Volume, by material and method

CaCuSb (P63/mmc)
- calculated, LDA: 21.8 Å³/atom
- calculated, HSE06: 23.64 Å³/atom
- calculated, PBEsol: 22.54 Å³/atom
- lab: 23.29 Å³/atom (diffraction)

Heusler Ni2MnSb (Fm-3m)
- calculated, PBEsol: 13.29 Å³/atom
- calculated, PBE: 13.93 Å³/atom
- calculated, LDA: 12.85 Å³/atom
- lab: 13.50 Å³/atom (diffraction)

KNdP4O12 (C2/c)
- calculated, r2SCAN: 13.65 Å³/atom
- lab: 13.55 Å³/atom (diffraction)

Cs2PbTa6Cl18 (R-3)
- calculated, r2SCAN: 25.85 Å³/atom
- lab: 24.98 Å³/atom (diffraction)

hexagonal NiSe
- calculated, PBE: 15.49 Å³/atom
- calculated, PBEsol: 14.73 Å³/atom
- calculated, r2SCAN: 15.2 Å³/atom
- lab: 15.55 Å³/atom (diffraction)
- lab: 15.51 Å³/atom (diffraction)

P5N5Br10 (P-1)
- calculated, r2SCAN+rVV10: 25.51 Å³/atom
- lab: 25.67 Å³/atom (diffraction)

matlockite-type PbBrF
- calculated, LDA: 20.7 Å³/atom
- calculated, HSE06: 23.16 Å³/atom
- calculated, PBE: 24.55 Å³/atom
- lab: 22.10 Å³/atom (diffraction)

C20H8N2S4 (P21)
- calculated, rVV10: 11.81 Å³/atom
- calculated, r2SCAN+rVV10: 11.68 Å³/atom
- calculated, optPBE-vdW: 12.3 Å³/atom
- lab: 12.16 Å³/atom (298 K, diffraction)

SrCeI4 (C2/c)
- calculated, r2SCAN+U: 40.1 Å³/atom
- calculated, PBEsol: 37.12 Å³/atom
- calculated, r2SCAN: 40.11 Å³/atom
- lab: 38.24 Å³/atom (diffraction)

NiAs-type FeS (P63/mmc)
- calculated, r2SCAN+rVV10: 14.45 Å³/atom
- calculated, r2SCAN: 15 Å³/atom
- lab: 14.81 Å³/atom (diffraction)
- lab: 14.47 Å³/atom (diffraction)

ilmenite CdTiO3 (R-3)
- calculated, HSE06: 11.78 Å³/atom
- calculated, PBE: 12.19 Å³/atom
- calculated, PBEsol: 11.78 Å³/atom
- lab: 11.85 Å³/atom (diffraction)

NaScP2O7 (P21/c)
- calculated, r2SCAN+rVV10: 12.64 Å³/atom
- calculated, r2SCAN: 12.85 Å³/atom
- lab: 13.09 Å³/atom (293 K, diffraction)

CeHg2 (P6/mmm)
- calculated, r2SCAN: 25 Å³/atom
- calculated, PBE: 25.45 Å³/atom
- lab: 24.96 Å³/atom (diffraction)

BaCa2Si3O9 (P-1)
- calculated, HSE06: 13.4 Å³/atom
- calculated, r2SCAN: 13.29 Å³/atom
- calculated, r2SCAN+rVV10: 13.11 Å³/atom
- lab: 13.19 Å³/atom (diffraction)
- lab: 13.27 Å³/atom (diffraction)

PdBr2 (C2/c)
- calculated, r2SCAN+rVV10: 26.8 Å³/atom
- calculated, PBE+D3(BJ): 26.79 Å³/atom
- calculated, LDA: 24.24 Å³/atom
- lab: 27.39 Å³/atom (diffraction)

τ-Sc2Ni21B6
- calculated, PBE: 10.11 Å³/atom
- calculated, r2SCAN: 9.88 Å³/atom
- lab: 10.25 Å³/atom (293 K, diffraction)